Simulation summary

compound & symmetry & experiment & functional & calculated band gap [eV] \\
\hline
KTaWN4 & I-4 & - & DFT-HSE06 & 2.8 \\
TiSnS3 & Pnma & - & DFT-HSE06 & 0.8 \\
NiBrCl2 & P-1 & - & r2SCAN+rVV10 & 1.2 \\
CsFe2F6 & Fd-3m & - & DFT-PBE & 0.0 \\
Zn2AuGaTe4 & P-42c & - & DFT-HSE06 & 1.0 \\
Np2Pt3Si4 & Cmcm & - & DFT-PBEsol & 0.0 \\
Sr2MgWO6 & I4/m & optical gap = 3.6 eV (at room temperature, from the onset of optical absorption) & DFT-HSE06 & 4.5 \\
rosiaite-type PbSb2O6 & - & optical gap = 3.54 eV (taking the edge as indirect, at an unstated temperature, by diffuse reflectance, on a powder) & r2SCANh & 3.4 \\